When MnAs (P63/mmc) is measured, the formation enthalpy is -57 kJ/mol (hexagonal, 298 K). DFT (r2SCAN) predicts that alpha-manganese arsenide has a formation energy per atom of -0.4 eV/atom.
As measured, Ag7AsS6 (P213) has a = 10.475 Å (diffraction). PBE0 predicts that Ag7AsS6 (P213) has an a-axis lattice constant of 10.591 Å.
Measurements on Bi4Ge3O12 (I-43d) find a = 10.52 Å. DFT-PBE gives Bi4Ge3O12 (I-43d) an a-axis lattice constant of 10.706 Å.
DD-RSH-CAM with spin-orbit coupling predicts that CsTa3O12Se2 (P-3m1) (geometry: r2SCAN) has a calculated minimum direct band gap of 5.72 eV.